DFT results

- beta-CuRbC2: PBEsol volume 24.4 Å³ per atom [experimental value: volume 24.47 Å³/atom (diffraction)]
- TaNbN2 in Pbcm, 2 + 2 superlattice: HISS volume 10.4 Å³ per atom
- GaInTa4 in C2/m: r²SCAN volume 18.1 Å³ per atom
- Mg2ScN in R-3m: HSE06 volume 17.7 Å³ per atom
- In2Ag2La in I4/mmm: r²SCAN volume 24.8 Å³ per atom
- B1 PbSe: LDA volume 27.4 Å³ per atom [experimental value: volume 28.71 Å³/atom (diffraction)]
- FeVTa2 in P4/mmm: PET-OMat-S (machine-learned potential) volume 15.0 Å³ per atom
- AuCuRh2Ta2 in P4mm, superlattice with a 1 + 1 repeat: r²SCAN volume 15.5 Å³ per atom
- CaBaSi4 in P6/mmm, superlattice with a 2 + 2 repeat: PBEsol volume 22.1 Å³ per atom
- Sn2AuSr in Cmcm: N12 volume 27.1 Å³ per atom
- Pt2Mo-type Ni2Mo: r²SCAN volume 12.0 Å³ per atom
- AgCuPd4Fe2 in P4/mmm, superlattice with a 1 + 1 repeat: PBEsol volume 13.7 Å³ per atom
- IrRuLaAsSi in P4mm, superlattice with a 2 + 2 repeat: r²SCAN volume 18.1 Å³ per atom
- In2SbAs in P4/mmm, superlattice with a 1 + 1 repeat: MACE-MPA-0 (machine-learned potential) volume 26.1 Å³ per atom
- GaAlAg2O4 in R-3m, superlattice with a 1 + 1 repeat: r²SCAN volume 11.5 Å³ per atom
- TiN: PBEsol volume 9.3 Å³ per atom [experimental value: volume 9.49 Å³/atom (diffraction)]
- NbGeO4 in P-421m, superlattice with a 2 + 2 repeat: vdW-DF3-opt1 volume 10.9 Å³ per atom
- GaAlNi4Si2Ge4 in P1, superlattice with a 2 + 2 repeat: r²SCAN volume 13.9 Å³ per atom
- GaAlPt6 in Fm-3m, superlattice with a 1 + 1 repeat: PBEsol volume 14.6 Å³ per atom
- AgAl in P-3m1, superlattice with a 4 + 4 repeat: PET-MAD-S 1.6 (machine-learned potential) volume 16.7 Å³ per atom [experimental value: AgAl (R-3m): volume 17.18 Å³/atom (diffraction)]
- PdCuIn2Bi in P3m1: PBEsol volume 21.0 Å³ per atom
- In2Ni in I4/mcm: PBEsol volume 18.1 Å³ per atom
- Ta2LuYN4 in P-6m2, superlattice with a 2 + 2 repeat: PBEsol volume 11.6 Å³ per atom
- Hf2Ti3Rh in R-3m: SevenNet-0 (machine-learned potential) volume 18.1 Å³ per atom
- AlNi2Si2 in P-3m1: SevenNet-l3i5 (machine-learned potential) volume 12.7 Å³ per atom
- HgZnAs2P2 in C2, superlattice with a 1 + 1 repeat: PET-OMAD-S (machine-learned potential) volume 21.4 Å³ per atom
- Lu2La2Si2O in I4/mmm: HSE06 volume 23.2 Å³ per atom
- Sn4Ag2ZrHf in P4mm: PBEsol volume 20.7 Å³ per atom
- SnGeO4 in Cmmm: MACE-MPA-0 (machine-learned potential) volume 11.1 Å³ per atom
- GaAlGd in P6/mmm, superlattice with a 1 + 1 repeat: PET-OMat-S (machine-learned potential) volume 21.4 Å³ per atom
- MoSi2-type AlAu2: PBEsol volume 16.1 Å³ per atom
- SrCaAg2As2 in P-3m1: r²SCAN volume 23.6 Å³ per atom